DFT results

Task: estimate the PBEsol result for Cs2AgAs in Cmcm.
Answer: transverse sound velocity v$_t$ of the polycrystalline aggregate 1.155 km s⁻¹ and θ$_D$^el 117.8 K

Q: What does HSE06 give for Cd2In3AlO8 in R-3m?
A: The calculated min. direct gap is 2.714 eV.

Q: What does r²SCAN give for ordered Ca$_2$Si$_{0.5}$Ge$_{0.5}$ in R$\bar{3}$m, rhombohedral (remark: doubtful)?
A: The directional harmonic mean hole mass ⟨1/m$_h$*⟩⁻¹ is 0.671 m₀.

Q: What does WC give for MnFe$_2$In in Fm$\bar{3}$m, cubic (remark: doubtful)?
A: The calculated bandgap is 0.00 eV.

Task: estimate the HSE06+D3(BJ) result for BiN$_2$F$_5$ in Immm, orthorhombic (+1.2% shear strain between [010] and [100]).
Answer: calculated min. direct gap 4.851 eV, strain energy E$_s$ 0.048 meV per atom and shear component of the stress tensor 0.060 GPa

Task: estimate the LDA result for KMgCuS$_2$ in P2/c, monoclinic (at 3 GPa).
Answer: calculated min. direct gap 2.140 eV

Q: What does TASK give for BaMoF$_6$ in R$\bar{3}$m, rhombohedral?
A: The largest single-site spin moment (m$_{max}$) is 1.851 μB.

Q: What does r²SCAN give for Ta$_3$V$_3$CN$_2$ in P3m1, trigonal?
A: The V/N is 12.1 Å3/atom.

Q: What does MACE-MPA-0 (machine-learned potential) give for K$_3$Ta$_2$BiO$_9$ in P$\bar{3}$m1, trigonal?
A: The second-order elastic constant C$_{44}$ is 110.5 GPa, the VRH Poisson's ratio is 0.226, the aggregate compressional wave velocity V$_P$ is 6.343 km s⁻¹, the transverse sound velocity v$_t$ of the polycrystalline aggregate is 3.775 km s⁻¹ and the θ$_D$^el is 518.1 K.

Task: estimate the PBEsol result for Pd$_2$AuAl in P4/mmm, tetragonal.
Answer: θ$_D$^el 282.6 K

Task: estimate the r²SCAN result for CaAgInSi2 in I-4m2, tetragonal.
Answer: heat of formation -0.19 eV atom⁻¹

Task: estimate the optB86b-vdW result for VCoGe in F$\bar{4}$3m, cubic.
Answer: heat of formation -0.41 eV atom⁻¹

Task: estimate the PET-OMAD-S (machine-learned potential) result for Zn$_4$In$_3$HgAl$_4$ in I4mm, tetragonal.
Answer: transverse sound velocity v$_t$ of the polycrystalline aggregate 1.726 km s⁻¹ and θ$_D$^el 217.2 K

Task: estimate the r²SCAN result for silver plumbite (Ag$_2$PbO$_2$) in C2/c, monoclinic (-1.2% biaxial strain in the (010) plane).
Answer: V/N 17.6 Å3/atom
In experiments on unstrained Ag2PbO2 (C2/c), the volume is 17.30 Å³/atom (diffraction).

Q: What does rVV10 give for CH$_5$NO$_2$ in Pc, monoclinic (at 4 GPa)?
A: The V/N is 7.4 Å3/atom.

Task: estimate the HSE06 result for Co6Zn3Si2Ge in Cmmm (remark: without LO-TO splitting).
Answer: top zone-centre optical mode 381 cm^-1

Q: What does PBEsol give for SrPtZn2Ga in Imm2 (remark: without LO-TO splitting)?
A: The top zone-centre optical mode is 190 cm^-1.

Task: estimate the PBEsol result for B4As3P in P-43m.
Answer: directional harmonic mean hole mass ⟨1/m$_h$*⟩⁻¹ 0.251 m₀, Hill-averaged shear modulus G$_H$ 135.4 GPa, polycrystalline Young's modulus (Hill) 311.2 GPa, highest Γ-point phonon frequency of the simulation cell 746.5 cm^-1, mixing enthalpy with respect to F$\bar{4}$3m BP and F$\bar{4}$3m BAs 10.83 meV per atom and VRH Poisson's ratio 0.149

Q: What does BLYP give for Ca$_4$OS$_3$ in Pmn2$_1$, orthorhombic?
A: The V/N is 26.6 Å3/atom.

Q: What does r²SCAN give for ZnPb$_2$Sn$_2$Te$_5$ in Imm2, orthorhombic?
A: The electronic density of states near the Fermi level (within about 0.2 eV) is 0.095 states/eV per atom.

Q: What does r²SCAN50 give for chalcopyrite BeSiAs$_2$?
A: The calculated min. direct gap is 3.702 eV.

Task: estimate the SevenNet-0 (machine-learned potential) result for VPd3 in Pm-3m (remark: not the ground state; without LO-TO splitting).
Answer: top zone-centre optical mode 178 cm^-1

Task: estimate the HSE12s result for TaMoW$_6$ in Cmmm, orthorhombic.
Answer: electronic density of states near the Fermi level (within about 0.2 eV) 0.310 states/eV per atom

Q: What does HSE06 give for ordered In$_{0.6}$Al$_{0.4}$As in R3m, rhombohedral (at 3 GPa)?
A: The lowest zone-center optical phonon frequency (negative if imaginary) is 34.71 cm^-1.